Computed values

Cu2Pt3 [P-3m1, No. 164], lithium-on-copper substitution, substitution level 1/14 by DFT-r2SCAN → lattice parameter along the a axis 2.714 Å, c lattice constant 10.96 Å, ⟨d_NN⟩ (dopant site, 12-fold coordination) 2.681 Å, per-atom volume change ΔV/V_0 -0.044 %
SnPb3S2Se2 [Pmm2, No. 25] by DFT-r2SCAN → lattice parameter along the a axis 4.251 Å, unit-cell edge length b 6.069 Å, c lattice constant 8.609 Å
BiZnTi [I4/mmm, No. 139] by DFT-r2SCAN → lattice parameter along the a axis 4.209 Å, c lattice constant 13.82 Å, calculated density 8.745 g/cm3, average nearest-neighbor distance 2.836 Å, min. internuclear distance 2.776 Å
Fe2Pt5Ge [Pbam], Si substituting for Ge, 1 in 4 by DFT-PBEsol → lattice parameter along the a axis 5.419 Å, unit-cell edge length b 10.61 Å, c lattice constant 3.943 Å, ⟨d_NN⟩ (dopant site, 12-fold coordination) 2.697 Å, per-atom volume change ΔV/V_0 -0.441 %
AgRuTi4 [P4/mmm, No. 123] by DFT-r2SCAN → lattice parameter along the a axis 3.027 Å, c lattice constant 10.61 Å, calculated density 6.839 g/cm3, average nearest-neighbor distance 2.736 Å, min. internuclear distance 2.636 Å
Al5GaAs4Sb2 [Cm, No. 8] by DFT-PBEsol → lattice parameter along the a axis 7.112 Å, unit-cell edge length b 4.136 Å, c lattice constant 20.36 Å, calculated density 4.147 g/cm3, average nearest-neighbor distance 2.505 Å, average distance between As and its 4 nearest neighbours 2.493 Å
GaV3C2 [P6_3/mmc, No. 194], germanium-on-gallium substitution, substitution level 1/8 by DFT-r2SCAN → lattice parameter along the a axis 2.920 Å, c lattice constant 17.56 Å, ⟨d_NN⟩ (dopant site, 12-fold coordination) 2.795 Å, per-atom volume change ΔV/V_0 -0.174 %
Cd2Zn4S3Se3 [Pmm2], As substituting for Se (site 2 of 3), 1 in 6 by DFT-r2SCAN → lattice parameter along the a axis 3.957 Å, unit-cell edge length b 3.972 Å, c lattice constant 17.51 Å, ⟨d_NN⟩ (dopant site, 4-fold coordination) 2.420 Å, per-atom volume change ΔV/V_0 -0.215 %
CoFe7 [P-6m2, No. 187], manganese-on-iron substitution (site 2 of 4), 14.3% Mn doping by DFT-r2SCAN → lattice parameter along the a axis 2.437 Å, c lattice constant 15.45 Å, ⟨d_NN⟩ (dopant site, 12-fold coordination) 2.417 Å, per-atom volume change ΔV/V_0 0.629 %
ZnHgCd2Te4 [Pm, No. 6] by DFT-r2SCAN → lattice parameter along the a axis 7.482 Å, unit-cell edge length b 4.545 Å, c lattice constant 7.895 Å
Nb2Hf2CN3 [P2/m, No. 10] by DFT-r2SCAN → lattice parameter along the a axis 5.347 Å, unit-cell edge length b 3.102 Å, c lattice constant 5.458 Å, calculated density 10.95 g/cm3, average nearest-neighbor distance 2.204 Å, ∠(a, c) of the conventional cell 91.17 degrees
AgNCO [P2_1/m, No. 11], antimony-on-oxygen substitution, substitution level 1/8 by r2SCAN+D3(BJ) → lattice parameter along the a axis 3.397 Å, unit-cell edge length b 6.561 Å, c lattice constant 5.550 Å, average nearest-neighbor distance at the doped site 2.056 Å, per-atom volume change ΔV/V_0 8.928 %
Zn6TiZr5 [Cmmm, No. 65] by DFT-r2SCAN → lattice parameter along the a axis 4.650 Å, unit-cell edge length b 13.95 Å, c lattice constant 6.601 Å, calculated density 6.952 g/cm3, average nearest-neighbor distance 2.806 Å, min. internuclear distance 2.764 Å
Zn2CdO3 [I4/mmm, No. 139] by DFT-r2SCAN → lattice parameter along the a axis 3.179 Å, c lattice constant 13.15 Å, calculated density 7.273 g/cm3, average nearest-neighbor distance 2.104 Å, min. internuclear distance 2.034 Å
AlGa3Ba2 [Fmmm, No. 69] by DFT-r2SCAN → lattice parameter along the a axis 8.879 Å, unit-cell edge length b 10.36 Å, c lattice constant 15.37 Å
alpha-Si3N4 [P31c], Na substituting for Si (site 2 of 2), 1 in 24 by DFT-r2SCAN → lattice parameter along the a axis 7.834 Å, c lattice constant 5.655 Å, ⟨d_NN⟩ (dopant site, 4-fold coordination) 2.077 Å, per-atom volume change ΔV/V_0 2.520 %
Zr3NO [R-3, No. 148] by DFT-r2SCAN → lattice parameter along the a axis 5.641 Å, c lattice constant 15.70 Å
AlSc3N2 [P6_3/mmc, No. 194], oxygen-on-nitrogen substitution, substitution level 1/16 by DFT-r2SCAN → lattice parameter along the a axis 3.196 Å, c lattice constant 19.65 Å, ⟨d_NN⟩ (dopant site, 6-fold coordination) 2.258 Å, per-atom volume change ΔV/V_0 -0.262 %
Zr2CuSi4 [Cmcm], Hf substituting for Zr (10-fold site), 12.5% Hf by DFT-r2SCAN → lattice parameter along the a axis 3.686 Å, unit-cell edge length b 33.03 Å, c lattice constant 3.669 Å, ⟨d_NN⟩ (dopant site, 10-fold coordination) 2.805 Å, per-atom volume change ΔV/V_0 -0.295 %
Y2Ir3PdGa4 [C222], Co substituting for Ir (4-fold site), 1 in 9 by DFT-r2SCAN → lattice parameter along the a axis 5.833 Å, unit-cell edge length b 5.835 Å, c lattice constant 10.45 Å, ⟨d_NN⟩ (dopant site, 4-fold coordination) 2.390 Å, per-atom volume change ΔV/V_0 -0.883 %
ZnTa2N4 [Fd-3m] by DFT-PBEsol → lattice parameter along the a axis 8.700 Å, calculated density 9.749 g/cm3, average nearest-neighbor distance 2.054 Å, average distance between Ta and its 6 nearest neighbours 2.089 Å
Li2CaBr4 [C2/m] by DFT-PBEsol → lattice parameter along the a axis 13.71 Å, unit-cell edge length b 4.269 Å, c lattice constant 6.919 Å, calculated density 3.192 g/cm3, average nearest-neighbor distance 2.571 Å, ∠(a, c) of the conventional cell 106.3 degrees
Ag3Zr2 [I4/mmm, No. 139], vanadium-on-zirconium substitution, substitution level 1/10 by DFT-r2SCAN → lattice parameter along the a axis 3.358 Å, c lattice constant 17.19 Å, ⟨d_NN⟩ (dopant site, 14-fold coordination) 3.155 Å, per-atom volume change ΔV/V_0 -1.355 %
Ag2ThBa2Se5 [C2/m, No. 12], rubidium-on-barium substitution, substitution level 1/6 by DFT-r2SCAN → lattice parameter along the a axis 14.61 Å, unit-cell edge length b 4.399 Å, c lattice constant 10.29 Å, ⟨d_NN⟩ (dopant site, 7-fold coordination) 3.480 Å, per-atom volume change ΔV/V_0 0.409 %
Pd2RuFeSc4 [P4/mmm, No. 123] by DFT-r2SCAN → lattice parameter along the a axis 3.236 Å, c lattice constant 6.389 Å, calculated density 6.820 g/cm3, average nearest-neighbor distance 2.765 Å, average distance between Ru and its 8 nearest neighbours 2.739 Å, average distance between Fe and its 8 nearest neighbours 2.739 Å
Cu2SiSe3 [Cmc21], Ga substituting for Si, 1 in 6 by DFT-r2SCAN → lattice parameter along the a axis 11.58 Å, unit-cell edge length b 6.716 Å, c lattice constant 6.424 Å, ⟨d_NN⟩ (dopant site, 4-fold coordination) 2.417 Å, per-atom volume change ΔV/V_0 0.579 %
KAs4O6Br [P6/mmm] by DFT-r2SCAN → lattice parameter along the a axis 5.267 Å, c lattice constant 9.031 Å [expt.: a = 5.257, c = 8.955 Å (diffraction)]
TiV2Mo [F-43m], Ag substituting for Mo, 12.5% Ag by DFT-r2SCAN → lattice parameter along the a axis 6.163 Å, ⟨d_NN⟩ (dopant site, 8-fold coordination) 2.749 Å, per-atom volume change ΔV/V_0 0.512 %
NbNiGe2 [P4/nmm, No. 129] by DFT-PBEsol → lattice parameter along the a axis 3.652 Å, c lattice constant 8.734 Å, calculated density 8.463 g/cm3, average nearest-neighbor distance 2.505 Å, min. internuclear distance 2.362 Å
Al2Pd5 [P-1, No. 2] by DFT-r2SCAN → lattice parameter along the a axis 4.549 Å, unit-cell edge length b 6.673 Å, c lattice constant 7.215 Å
CrMo2WN4 [P-6m2, No. 187] by DFT-r2SCAN → lattice parameter along the a axis 2.807 Å, c lattice constant 11.20 Å
FeKFCl2 [P4/mmm, No. 123] by DFT-r2SCAN → lattice parameter along the a axis 5.054 Å, c lattice constant 3.931 Å